{"formula": "Pt5Pd", "sg": "P2/m", "xc": "GGA-PBEsol", "volume [Å³/atom]": 15}
{"formula": "Rh3Zn2Al", "sg": "Cmmm", "xc": "GGA-PBEsol", "volume [Å³/atom]": 13}
{"formula": "SnIn2Ag12", "sg": "I4/m", "xc": "r²SCAN", "volume [Å³/atom]": 18}
{"formula": "AlGa5Sb4As2", "sg": "P1", "xc": "PET-OMat-S (machine-learned potential)", "volume [Å³/atom]": 28}
{"formula": "Co5Mn", "sg": "Amm2", "xc": "SevenNet-l3i5 (machine-learned potential)", "volume [Å³/atom]": 11}
{"formula": "CsCuCdSeS", "sg": "C2/m", "xc": "GGA-PBEsol", "volume [Å³/atom]": 27}
{"formula": "ScIn2Te4", "sg": "C2/m", "xc": "r2SCAN+D3(BJ)", "volume [Å³/atom]": 34}
{"formula": "Hg3Zn2S2Te3", "sg": "Cm", "xc": "Stillinger-Weber (force field)", "volume [Å³/atom]": 27}
{"formula": "Ag3PTe4", "sg": "Pmn21", "xc": "PET-OMAD-S (machine-learned potential)", "volume [Å³/atom]": 29}
{"formula": "LiNa3S4", "sg": "C222", "xc": "GGA-PBEsol", "volume [Å³/atom]": 26}
{"formula": "Mn4Al3GaGe4", "sg": "I4mm", "xc": "HSE", "remark": "doubtful", "volume [Å³/atom]": 17}
{"formula": "ULiN2", "sg": "I41/amd", "xc": "r²SCAN", "volume [Å³/atom]": 13, "lab value": "volume 13.31 Å³/atom (diffraction)"}
{"formula": "GaAlIn8P6Sb4", "sg": "C2", "xc": "GGA-PBEsol", "volume [Å³/atom]": 28}
{"formula": "Al2Nb2C3", "sg": "C2/m", "xc": "HSE", "volume [Å³/atom]": 12}
{"formula": "ZnAgNiLa2", "sg": "P21/m", "xc": "PET-OMat-S (machine-learned potential)", "volume [Å³/atom]": 24}
{"formula": "VWMoGe6", "sg": "Fmm2", "xc": "r²SCAN", "volume [Å³/atom]": 15}